Simulation summary

## monoclinic V₂Se₅ (P2₁/m, #11)
r²SCAN+D3(BJ) results
formation energy: -0.49 eV/atom

## Hf3Ti2Se7Te3 (P3m1)
r²SCAN+rVV10 results
formation energy: -1.27 eV/atom

## tetragonal SrPbBi₂ (P4/mmm, #123)
r²SCAN+SOC results
formation energy: -0.51 eV/atom

## rhombohedral TlCoF₆ (R3̄, #148)
DFT-PBEsol results
formation energy: -1.72 eV/atom

## Ba3ScMn2O9 (P-3m1)
TM results
remark: doubtful: it includes the strain energy of another functional's geometry
formation energy: -2.64 eV/atom

## trigonal GaIn₃N₃As (P3m1, #156)
DFT-PBEsol results
formation energy: 0.02 eV/atom

## Nb2Zr2CN3 (R-3m)
vdW-DF-cx results
formation energy: -1.38 eV/atom

## Sc2O3 (R-3c)
DFT-HSE06 results
formation energy: -3.72 eV/atom
expt.: Sc2O3 (C-type, Ia-3): formation enthalpy = -1906 kJ/mol, or -3.951 eV/atom

## HfTaS3Se (Cm)
r²SCAN+D3(BJ) results
formation energy: -1.45 eV/atom

## monoclinic HfWSnS₆ (Cm, #8)
HSE06+D3(BJ) results
remark: doubtful: it includes the strain energy of another functional's geometry
formation energy: -0.91 eV/atom

## tetragonal RbMnS₂ (I4̄m2, #119)
DFT-HSE06 results
remark: not the ground state; doubtful: it includes the strain energy of another functional's geometry
formation energy: -0.84 eV/atom

## rhombohedral H₄MnSb₃NS₆ (R3, #146)
DFT-PBEsol results
formation energy: -0.34 eV/atom

## tetragonal PbWO₄ (I4₁/amd, #141)
LAK results
formation energy: -2.20 eV/atom
expt.: PbWO4 (I41/a): formation enthalpy = -1121 kJ/mol (298 K, Kubaschewski's thermochemical tables)

## orthorhombic NbWRu₂Co₂ (Imm2, #44)
DFT (LDA) results
remark: doubtful: it includes the strain energy of another functional's geometry
formation energy: 0.05 eV/atom

## monoclinic Y₂SnGeO₇ (Cm, #8)
DFT-HSE06 results
formation energy: -2.69 eV/atom

## monoclinic AsSb₃S₃Te₃ (Pm, #6)
r²SCAN+D3(BJ) results
formation energy: -0.14 eV/atom

## Hg2Ge2SeS (Fmm2)
PET-OMat-S (machine-learned potential) results
remark: doubtful: it relaxed to a cell whose proportions differ from the given one's by over 8%
formation energy: -0.15 eV/atom

## trigonal In₂Al₆Sb₅As₃ (P3m1, #156)
DFT-PBEsol results
formation energy: -0.15 eV/atom

## orthorhombic ordered Zr₀.₇₅Ti₀.₂₅O₂ (Cmmm, #65)
DFT-HSE06 results
formation energy: -3.49 eV/atom

## orthorhombic PdCu₄ (Immm, #71)
PET-OMAD-S (machine-learned potential) results
formation energy: -0.06 eV/atom

## orthorhombic TiMn₂B₄ (Immm, #71)
DFT (LDA) results
remark: doubtful: it includes the strain energy of another functional's geometry
formation energy: -0.70 eV/atom

## tetragonal Ba₄Hf₃Se₁₀ (I4/mmm, #139)
DFT (LDA) results
remark: doubtful: it includes the strain energy of another functional's geometry
formation energy: -1.67 eV/atom

## monoclinic NiNb₂S₄Se₂ (C2/m, #12)
HSE06+D3(BJ) results
remark: doubtful: it includes the strain energy of another functional's geometry
formation energy: -0.97 eV/atom

## rhombohedral WRuCoAl₉ (R3, #146)
SOGGA results
remark: doubtful: it includes the strain energy of another functional's geometry
formation energy: -0.23 eV/atom

## orthorhombic LiSb₃O₄F₂ (Amm2, #38)
DFT-r2SCAN results
formation energy: -1.75 eV/atom

## tetragonal FeIr₃ (I4/mmm, #139)
DFT-r2SCAN results
formation energy: -0.09 eV/atom

## tetragonal Rh₄Zn₃Sn (I4/mmm, #139)
SCAN+rVV10 results
formation energy: -0.50 eV/atom

## trigonal Ti₂WMoCo₈ (P3m1, #156)
DFT-PBEsol results
formation energy: -0.18 eV/atom

## monoclinic GeMoSe₃Te (Pm, #6)
rev-vdW-DF2 results
formation energy: -0.15 eV/atom

## Nb6GaGe (Pm-3)
DFT-HSE06 results
remark: doubtful: it includes the strain energy of another functional's geometry
formation energy: -0.33 eV/atom

## monoclinic Ca₄Cu₂S₅O (C2/m, #12)
DFT-PBEsol results
formation energy: -1.55 eV/atom

## tetragonal InGa₂AlP₄ (I4̄, #82)
SCAN results
formation energy: -0.50 eV/atom